Simulation summary

HSE06@PBE run on Sn3CdO4 (tin cadmium oxide), two-dimensional structure, on the lattice of Sn3ZnO4 (remark: doubtful) finished: ionization energy = 5.9 eV
PBE+D3(BJ) run on ordered CdCl1.5Br0.5 (P3m1, no. 156) (remark: without LO-TO splitting) finished: highest zone-center phonon frequency = 227 cm-1
PBE+D3(BJ) run on W3S5Se (Cm, no. 8), +2% biaxial strain in the (001) plane (remark: without LO-TO splitting) finished: highest zone-center phonon frequency = 415 cm-1
DFT (PBE) run on TiSi2O6 (C2) finished: density = 2.400 g/cm³, mean distance to the nearest neighbour = 1.653 Å, lattice constant a = 9.480 Å, lattice constant b = 5.059 Å, lattice constant c = 5.774 Å, β of the conventional cell = 91.17 °
SevenNet-0 (machine-learned potential) run on Ti2SnO6 (titanium tin oxide) (C222, no. 21) finished: formation energy = -2.5 eV/atom
DFT (PBE) run on TaLiS2 (tantalum lithium sulfide) (P63/mmc, no. 194) finished: lowest optical phonon at the zone centre (negative if imaginary) = -160.6 cm⁻¹
DFT (PBEsol) run on intermetallic HfAl (P-6m2, no. 187), +2% uniaxial strain along [1-100], other dimensions held finished: theoretical band gap = 0.0 eV
GW (G0W0 from PBE) run on rock-salt potassium fluoride finished: theoretical smallest direct gap = 9.849 eV; vs experiment: band gap 10.8 eV
MACE-MPA-0 (machine-learned potential) run on BVC2 (R3m, no. 160) finished: volume = 9 Å³/atom
CHGNet 0.3.0 (machine-learned potential) run on BFN (Amm2, no. 38), -1.5% biaxial strain in the (001) plane, other dimensions held finished: energy relative to the unstrained cell = 5.361 meV/atom, mean in-plane stress, positive in tension = -4.316 GPa
r²SCAN+D4 run on lanthanum gallate (Imma, no. 74) finished: volume = 12 Å³/atom; vs experiment: LaGaO3 (Pnma): volume 11.74 Å³/atom (diffraction)
r2SCAN meta-GGA run on Cd6Se5Te (Cm, no. 8), +1.5% biaxial strain in the (010) plane finished: longest distance from Cd to its first shell of neighbours = 2.837 Å, strain normal to the (010) plane = -1.574 %